Crystal; Symmetry; Case; Method; Mean atomic volume [Å³/atom]; expt.
Ir4Cu3; R3; at 20 GPa; HSE12; 12.3; -
InGaBi2; P3m1; -; SCAN; 34.6; -
TaAgNiCu; I-4m2; -; MACE-MPA-0 (machine-learned potential); 14.5; -
L12 PdCu3; Pm-3m; at 3 GPa; LDA; 11.7; PdCu3 (Pm-3m) at ambient pressure: volume = 12.56 Å³/atom (diffraction)